Task: estimate the EV93 result for Mg₄GeTe₃S₂ (space group Cm).
Answer: electron effective mass 0.36 electron masses

Q: What does GGA-PBEsol give for hcp Au (space group P63/mmc)?
A: The elastic constant C13 is 135.8 GPa, the elastic constant C33 is 228.1 GPa, the elastic constant C44 is 22.71 GPa, the Poisson's ratio (Hill average) is 0.418, the longitudinal speed of sound in a polycrystal is 3.336 km/s and the transverse speed of sound in a polycrystal is 1.255 km/s.
Measurements on Au (Fm-3m) find a Poisson's ratio of 0.44 (polycrystal, 295 K) and a transverse speed of sound of 1.2 km/s (approximate). Measurements on Au (phase not stated) find a longitudinal speed of sound of 3.24 km/s (plate (bulk) velocity).

Q: What does DFT-LDA give for ZrMoW₄ (space group F-43m)?
A: The density of states within about 0.2 eV of the Fermi level is 1.192 states/eV per atom.

Task: estimate the r2SCAN meta-GGA result for FrCs₅H₂F₄ (space group C2/m).
Answer: highest zone-centre vibration of the computed cell 684.5 cm⁻¹ and energy of mixing from Fr3HF2 and Cs3HF2 in the P-3m1 structure 1.522 meV/atom

Q: What does LDA (VWN) give for CuPdNi2 (space group P2/m)?
A: The density of states within about 0.4 eV of the Fermi level is 1.456 states/eV per atom, the spin polarisation near the Fermi level is -40.79 % and the largest spin moment on one atom is 0.570 μB.

Task: estimate the LDA+U result for Co2As2O7 (space group C2/m) (at 15 GPa).
Answer: magnetic moment 0.55 μB per atom

Q: What does GFN1-xTB (tight binding) give for Mo₃S₄SeTe (space group Cm) (remark: doubtful: it relaxed to a cell whose proportions differ from the given one's by over 8%)?
A: The lowest optical phonon at the zone centre (negative if imaginary) is 79.26 cm⁻¹.

Task: estimate the HSE06 hybrid DFT result for LaAu₂Pb₂ (space group I4/mmm) (remark: without LO-TO splitting).
Answer: highest zone-center phonon 142 cm⁻¹

Task: estimate the r2SCAN meta-GGA result for Ga₂SbBi (space group I-42d) (at the lattice parameters of Al₂SbBi) (remark: without LO-TO splitting).
Answer: highest zone-center phonon 208 cm⁻¹

Task: estimate the r2SCAN+D3(BJ) result for Sb₂AsS₂ (space group C2/m).
Answer: volume 24.4 Å³ per atom
Experimentally, it has a volume of 24.04 Å³/atom (diffraction).

Task: estimate the SevenNet-0 (machine-learned potential) result for NaN₃ (space group R-3m).
Answer: elastic constant C44 9.43 GPa, Poisson's ratio (Hill average) 0.308, longitudinal speed of sound in a polycrystal 4.959 km/s, transverse speed of sound in a polycrystal 2.612 km/s and elastic Debye temperature 350.7 K

Q: What does BLYP give for Sr₂BiSbO₆ (space group R-3) (remark: doubtful: it includes the strain energy of another functional's geometry)?
A: The energy of mixing from SrBiO3 and SrSbO3 in the R-3 structure is -110.2 meV/atom.

Task: estimate the SCAN result for MgYCu₂Si₂ (space group P-3m1) (at the lattice parameters of MgYPt₂Si₂).
Answer: theoretical band gap 0.00 eV

Q: What does r2SCAN meta-GGA give for orthorhombic BaSi₂ (+0.8% isotropic strain within the (010) plane)?
A: The energy relative to the unstrained cell is 0.721 meV/atom and the mean in-plane stress, positive in tension is 0.479 GPa.

Q: What does HSE06 hybrid DFT give for Ga₃BN₄ (space group P-43m)?
A: The theoretical band gap is 3.85 eV.

Task: estimate the r2SCAN meta-GGA result for Ag₂HgSnS₂TeSe (space group P1) (remark: without LO-TO splitting).
Answer: highest zone-center phonon 323 cm⁻¹